PBEsol predicts that Sc2AlGaN4 [Pm] (at 20 GPa) has a cell volume per atom of 10.8 Å³ per atom.
PET-OMat-S (machine-learned potential) predicts that ordered Mg0.5Cd0.5CuO2 [Cmmm, No. 65] has a cell volume per atom of 10.6 Å³ per atom.
SG4 predicts that ordered HgTl2Se0.5S0.5 [P2/m, No. 10] has a cell volume per atom of 28.1 Å³ per atom.
r2SCAN+D3(BJ) predicts that C3ClBrTe3 [P2_1/c, No. 14] (pressurized to 4 GPa) has a cell volume per atom of 22.1 Å³ per atom.
rigid-ion Morse (force field) predicts that ZnSiO3 [R32, No. 155] (-1% (0001) biaxial strain) has a cell volume per atom of 8.8 Å³ per atom. In experiments on unstrained ZnSiO3 (C2/c), the volume is 11.05 Å³/atom (diffraction).
r2SCAN predicts that AuBiTe [C2/c, No. 15] (+2.4% (001) biaxial strain) has a cell volume per atom of 30.7 Å³ per atom.
HSE06 predicts that Pd2BiTe [P-6m2] (+2.4% uniaxial strain along [1-100]) has a cell volume per atom of 22.0 Å³ per atom.
r2SCAN gives ZrAlGe [Cmcm, No. 63] a cell volume per atom of 18.2 Å³ per atom.
CHGNet 0.3.0 (machine-learned potential) predicts that NiAg2CuO4 [P2/m] (+0.5% biaxial strain in the (001) plane) has a cell volume per atom of 12.4 Å³ per atom.
PET-MAD-S 1.6 (machine-learned potential) predicts that Ga2O3 [Pnma, No. 62] (remark: doubtful: a label or description may not fit the structure that was computed) has a cell volume per atom of 11.5 Å³ per atom. When Ga2O3 (C2/m) is measured, the volume is 10.44 Å³/atom (273 K, diffraction).
HSE06 gives CuNi2Se4 [C2/m, No. 12] a cell volume per atom of 17.6 Å³ per atom.
r2SCAN predicts that SnTiO3 [I4/m] has a cell volume per atom of 14.4 Å³ per atom.
PBEsol gives Cs2RbAsF6 [Fm-3m, No. 225] (+2.4% (110) biaxial strain) a cell volume per atom of 21.2 Å³ per atom.
HSE06+D3 gives Al6Se5S [P3m1, No. 156] (-3% (0001) biaxial strain) a cell volume per atom of 23.6 Å³ per atom.
SevenNet-0 (machine-learned potential) predicts that PtNiAl2 [P4/mmm, No. 123] (remark: doubtful: it relaxed to a cell whose proportions differ from the given one's by over 8%) has a cell volume per atom of 13.3 Å³ per atom.
r2SCAN predicts that Ta2Ru [P-3m1, No. 164] has a cell volume per atom of 16.3 Å³ per atom.